| crystal | space group | method | result | expt. |
|---|---|---|---|---|
| layered cesium antimony iodide | - | r²SCAN0 | calculated band gap E_g 2.68 eV | band gap = 2.05 eV (layered perovskite) |
| Sr2CdGe2OS6 | P-421m | PBE0 | E_form -1.36 eV atom⁻¹ | - |
| TiFe | Pm-3m | r²SCAN0 | average volume per atom 14.9 Å^3/atom | volume = 13.18 Å³/atom (diffraction) |
| BaIn2O4 | P21/c | r²SCAN+rVV10 | unit-cell parameter a 10.377 Å; lattice parameter b 5.828 Å; unit cell dimension c 14.414 Å; β angle 109.94 degrees | - |
| KCN | Pmmn | revPBE+D3 | compression modulus 15 GPa | KCN (cubic, Fm-3m): bulk modulus = 14.3 GPa (single crystal, 298 K, derived from single-crystal elastic constants) |
| CaMn₂O₄ | Pbcm | revPBE | unit-cell parameter a 3.304 Å; lattice parameter b 10.221 Å; unit cell dimension c 9.755 Å | a = 3.158, b = 9.992, c = 9.674 Å (orthorhombic postspinel, 300 K, Pbcm setting, powder XRD, on the paper's own axes) |
| titanium silicocarbide MAX phase | - | r2SCAN meta-GGA | isotropic shear modulus 148 GPa; E (polycrystalline average) 354 GPa; polycrystalline Poisson's ratio ν 0.195; elastic constant C11 383 GPa; elastic constant C12 91.4 GPa; elastic constant C13 105 GPa | shear modulus = 139 GPa, Young's modulus = 320 GPa (312 MAX phase, ceramic, approximate), Poisson's ratio = 0.192 |
| elpasolite cesium sodium bismuth chloride | - | revTPSS | E_form -1.67 eV atom⁻¹ | - |